DFT results

According to HSE03, Ge₂ZrTiO₆ (space group Pmm2, no. 25) has a theoretical VBM–CBM gap of 2.26 eV.
According to MACE-MPA-0 (machine-learned potential), Heusler Ru₂FeSn has an E_f of 0.00 eV/atom.
According to GGA-PBE, Hf₅CN₄ (space group R3̄m, no. 166) has a DOS within ~0.2 eV of E_F of 0.298 states/eV per atom.
At the GGA-PBEsol level, V₂SnSiO₈ (space group Imm2, no. 44) shows a cell volume per atom of 9.8 Å^3/atom.
At the LDA level, B₂NAs (space group P3m1, no. 156) shows a cell volume per atom of 9.4 Å^3/atom.
At the GGA-PBE level, w-InN (at 3 gigapascals) shows a cell volume per atom of 15.7 Å^3/atom. As measured, InN (P63mc) at ambient pressure has a volume of 15.39 Å³/atom (diffraction).
According to r²SCAN, AgGeF6 (space group P-1) has a DOS within ~0.2 eV of E_F of 0.623 states/eV per atom.
At the GGA-PBEsol level, PtB (space group P6₃/mmc, no. 194) (lattice parameters set to LiB values) shows a DOS within ~0.2 eV of E_F of 0.368 states/eV per atom and a Fermi velocity averaged over the Fermi surface of 6.200 10⁵ m/s.
At the SCAN level, TiO₂ (space group Pca2₁, no. 29) (at 10 gigapascals) shows a theoretical smallest valence-to-conduction band gap at the same k-point of 2.604 eV. In experiments on TiO2 (anatase, I41/amd) at ambient pressure, the smallest direct gap is 3.98 eV (experiment quoted from earlier work).
According to r²SCAN+SOC, CdSi₄ (space group Fmmm, no. 69) (remark: doubtful: it includes the strain energy of another functional's geometry) has an E_f of 0.39 eV/atom.
According to r²SCAN, gamma-Ni (biaxial ε_∥ = -1.5%, (111) plane) has a DOS within ~0.2 eV of E_F of 1.238 states/eV per atom, a Fermi velocity averaged over the Fermi surface of 3.524 10⁵ m/s, a spin polarization near the Fermi level of -77.11 % and a maximum spin magnetic moment on a single atom of 0.717 Bohr magnetons. Experimentally, unstrained Ni (Fm-3m) has an ordered moment of 0.62 μB (for Ni, neutron scattering).
At the GGA-PBEsol level, Fe₂Co₂BC (space group Pm, no. 6) (uniaxially strained by -1.5% along [100]) shows a theoretical VBM–CBM gap of 0.00 eV.